Computed values

CoPd [No. 6] / PBEsol / electronic density of states near the Fermi level (within about 0.2 eV): 1.031 states/eV per atom / spin polarization near EF: -71.04 % / maximum spin magnetic moment on a single atom: 1.913 μ_B [measured: CoPd (phase not stated): ordered moment = 1.97 μB (for Co, neutron diffraction)]
W3Ti4MoSi8 [Pm] / LDA / ΔEf: -0.47 eV per atom
MgZnTe2 [P3m1], -1.6% biaxial strain in the (0001) plane / PBEsol / ε(0): 9.5
ZnCd2SSe2 [Imm2] / PET-OMat-S (machine-learned potential) / cell volume per atom: 26.3 Å³/atom
Ba₂FeTaO₆ [No. 123] / vdW-DF-cx (remark: not the ground state; doubtful: it includes the strain energy of another functional's geometry) / ΔEf: -2.89 eV per atom
MoCoSi₂ [No. 123] / MACE-MPA-0 (machine-learned potential) / frequency of the lowest Γ-point optical mode (negative values denote imaginary frequencies): 98.42 cm-1
ordered Hf₀.₅Ti₀.₅Ge [No. 59] / PBE / electronic density of states near the Fermi level (within about 0.4 eV): 0.504 states/eV per atom
Cd₅ZnSSe₅ [No. 8] / r²SCAN / a: 22.13 Å / b: 4.244 Å / lattice constant c: 7.372 Å / crystal density: 5.359 g/cm3 / average distance from each atom to its closest neighbor: 2.552 Å / β angle of the conventional unit cell: 109.3 degrees
Nb₃WO₈ [No. 10] / PET-MAD-S 1.6 (machine-learned potential) (remark: without LO-TO splitting) / ω_max(Γ): 693 cm-1
ordered Ti₀.₅Hf₀.₅C [No. 160] / rev-vdW-DF2 (remark: doubtful) / harmonic mean of the directional hole effective masses: 0.839 m0
beta-tridymite SiO₂ / PBE0@PBE / calculated direct band gap: 7.937 eV [measured: SiO2 (P42/mnm): optical gap = 8.75 eV (single crystal, 290 K, optical absorption threshold)]
LiMgBi [No. 129] / HSE06+D3(BJ) / calculated band gap Eg: 0.00 eV [measured: LiMgBi (antifluorite type, F-43m): band gap = 0.4 eV]